First-principles data

[DFT-r2SCAN] HfZrNbN3 (P3m1), (11-20) surface, 4.8 Å film (remark: doubtful: it includes the strain energy of another functional's geometry): surface energy γ = 2.71 J/m2
[WC] TiSi2O6 (C2/c), (001) face, slab thickness = 10.1 Å: calculated E_g = 0.00 eV
[DFT-PBEsol] Mg2CdZnS2O2 (Pm): mean interatomic distance between oxygen and its 4 nearest neighbouring atoms = 2.061 Å, mean interatomic distance between sulfur and its 4 nearest neighbouring atoms = 2.421 Å
[DFT-PBE] Cu: cell volume per atom = 12.1 Å^3/atom [experiment: volume 11.81 Å³/atom (diffraction)]